Computed values

Se2F (C2/m) was studied in r²SCAN+D3(BJ), where its computed E_gap equals 0.00 eV.

Ca2NiPd (Fm-3m) was studied in DFT (LDA), where its elastic stiffness coefficient c44 equals 31.85 GPa, its VRH Poisson's ratio equals 0.358, its v_L (polycrystal) equals 4.248 km/s, its shear sound speed (polycrystalline) equals 1.999 km/s and its θ_D^el equals 250.4 K.

Within SCAN+rVV10, LaRu2Ge2 (I4/mmm) is found to have an atomic volume of 18.4 Å³ per atom.

Within mTASK, MgZnO2 (P3m1) (+1.5% uniaxial strain along [0001]) is found to have a computed lowest direct bandgap of 3.502 eV. Experiment gives MgZnO2 (alloy, P63mc) a band gap of 4.5 eV (film).

LaAgTe (P4/nmm) was studied in PET-MAD-S 1.6 (machine-learned potential), where its wavenumber of the lowest-lying optical phonon at the Brillouin zone centre (negative if imaginary) equals 38.20 cm-1.

In4As3Sb (R3m) was studied in DFT-HSE06, where its atomic volume equals 30.1 Å³ per atom.

ZrTaNbRu3 (P4mm) was studied in HSE12, where its computed E_gap equals 0.00 eV.

Within r²SCAN+D3(BJ), Sr2AuO2Cl (R-3m) is found to have a wavenumber of the lowest-lying optical phonon at the Brillouin zone centre (negative if imaginary) of 55.95 cm-1, an average ε_∞ of 3.569, an orientationally averaged refractive index in the long-wavelength limit of 1.889 and a linear birefringence (e-ray index minus o-ray index) of -0.032.

Cs3RbBr4 (Cmmm) (+2% uniaxial strain parallel to [001]) was studied in DFT-PBEsol, where its wavenumber of the lowest-lying optical phonon at the Brillouin zone centre (negative if imaginary) equals 24.36 cm-1, its average ε_∞ equals 2.633 and its orientationally averaged refractive index in the long-wavelength limit equals 1.623.

Within WC, Ta3AlC2 MAX phase is found to have a near-Fermi-level density of states (DOS, window half-width ≈ 0.4 eV) of 0.194 states/eV per atom.

Ga2Se2Te (R-3m) was studied in MGGAC, where its near-Fermi-level density of states (DOS, window half-width ≈ 0.2 eV) equals 0.223 states/eV per atom.

SrCaSi (F-43m) was studied in PET-OMat-S (machine-learned potential), where its wavenumber of the lowest-lying optical phonon at the Brillouin zone centre (negative if imaginary) equals 153.6 cm-1.